r²SCAN+D3(BJ) run on NdOI (space group P4/nmm) (remark: doubtful: the cell isn't fully relaxed) finished: maximum spin magnetic moment on a single atom = 2.676 Bohr magnetons
rMS-RPBEl run on AuIr₃ (space group I4/mmm) (remark: doubtful) finished: mean Fermi velocity ⟨vF⟩ = 3.991 10⁵ m/s
GW (G0W0@r²SCAN) run on MnK₂Cl₄Br₂ (space group I4/mmm), -1.2% uniaxial strain along [001] finished: computed energy gap = 2.67 eV
PET-OMat-S (machine-learned potential) run on Hg2Zn5S5Se2 (space group R3m) finished: formation energy = -0.57 eV per atom
SevenNet-l3i5 (machine-learned potential) run on Bi₃Ba₇O₂ (space group I4/mmm) finished: G_Hill = 8.91 GPa, VRH Young's modulus = 23.70 GPa, C11 = 33.11 GPa, C12 = 19.84 GPa, C13 = 17.43 GPa, C33 = 33.89 GPa
mTASK run on W₂Ca₆N₆O (space group R-3) finished: lowest photon energy hν with α ≥ 10 μm⁻¹ = 3.062 eV, reflectance at 589 nm = 16.53 %, refractive index at 589 nm = 2.370, Im(ñ) at 589 nm = 0.000, refractive index at 193 nm = 2.349, Im(ñ) at 193 nm = 1.103
HSE06+D3(BJ) run on C6H6BrNO (space group P21) finished: volume = 10.7 A^3/atom; vs experiment: volume = 11.13 Å³/atom (293 K, diffraction)
mBJ run on Al₂PAs (space group Pmn2₁) finished: hole effective mass (harmonic mean over directions) = 0.455 m_0